Calculated properties

TaW2MoP4 in Pmm2, ε_[100] = +2%, uniaxial by DFT (PBE) -> calculated band-gap energy 0.00 eV
LaAlO3 in I4/mcm, external pressure of 16 GPa by DFT (PBEsol) -> calculated band-gap energy 3.54 eV; vs measured: LaAlO3 (amorphous) at ambient pressure: band gap = 5.6 eV
AuAlSn2 in P-3m1 by r2SCAN meta-GGA -> calculated band-gap energy 0.00 eV
wurtzite ZnO in P63mc, on the lattice of MgO by HSE06+D3(BJ)-ATM -> calculated band-gap energy 2.58 eV; vs measured: unstrained ZnO (P63mc): band gap = 3.4 eV
TaZrGe2O8 in Pmm2 by r2SCAN+rVV10 -> calculated band-gap energy 0.00 eV
GaInN2 in P3m1, at 0.5 GPa by DFT-LDA -> calculated band-gap energy 0.20 eV; vs measured: In0.5Ga0.5N (alloy, wurtzite, P63mc): band gap = 1.75 eV (film, 295 K, optical absorption)
InGaAlP3 in P3m1 by DFT (PBEsol) -> calculated band-gap energy 1.08 eV
beta-quartz SiO2, biaxial ε_∥ = -3%, (10-10) plane by DFT (PBEsol) -> calculated band-gap energy 5.52 eV; vs measured: unstrained SiO2 (amorphous, fused silica): band gap = 9.0 eV (298 K)
InAuO in Cmme, external pressure of 6 GPa by PBE+D3 -> calculated band-gap energy 0.00 eV
Cu6GaPb in Pmm2, -3% strain along [100], no Poisson relaxation by r2SCAN meta-GGA -> calculated band-gap energy 0.00 eV
GeSn5 in P3m1 by LAK -> calculated band-gap energy 0.00 eV
Sn3SO6 in Cmcm by r2SCAN+rVV10 -> calculated band-gap energy 2.74 eV
TiNbAlC in P-3m1, P-3m1 atomic arrangement with 17% mixed pairs by WC -> calculated band-gap energy 0.00 eV
LuBi2O4Cl in P4/mmm by PBEsol+D3 -> calculated band-gap energy 1.09 eV
wolframite-type MgWO4, biaxial ε_∥ = -2%, (010) plane by HSE06@PBE -> calculated band-gap energy 5.11 eV; vs measured: unstrained MgWO4 (wolframite, P2/c): band gap = 4.06 eV (direct, optical absorption)
GeSiO4 in F-43m by r2SCAN meta-GGA -> calculated band-gap energy 4.80 eV
BaMgSn2O6 in P4/mmm by r2SCAN meta-GGA -> calculated band-gap energy 2.06 eV
GaAl3N4 in P-43m, external pressure of 8 GPa by PBEsol+D3 -> calculated band-gap energy 3.33 eV; vs measured: Al0.75Ga0.25N (alloy, wurtzite, P63mc): band gap = 5.25 eV (film, 300 K, deep-UV photoluminescence)
InScN2 in P3m1 by r2SCAN meta-GGA -> calculated band-gap energy 1.83 eV
YScInN3 in P3m1, +1.6% biaxial strain in the (10-10) plane by GW (G0W0@PBE) -> calculated band-gap energy 1.86 eV
TiTa5Ir6 in P2/m, at 12 GPa by r2SCAN meta-GGA -> calculated band-gap energy 0.00 eV
Ba2YNbO6 in Fm-3m, +0.5% biaxial strain in the (111) plane by RPBE -> calculated band-gap energy 2.83 eV; vs measured: unstrained Ba2YNbO6 (Fm-3m): band gap = 3.8 eV (powder, diffuse reflectance)
InBN2 in R3m, external pressure of 10 GPa by optB88-vdW -> calculated band-gap energy 0.85 eV
Cs4HfSnCl12 in R-3m, biaxial ε_∥ = +1.5%, (10-10) plane by HSE06@PBE -> calculated band-gap energy 4.33 eV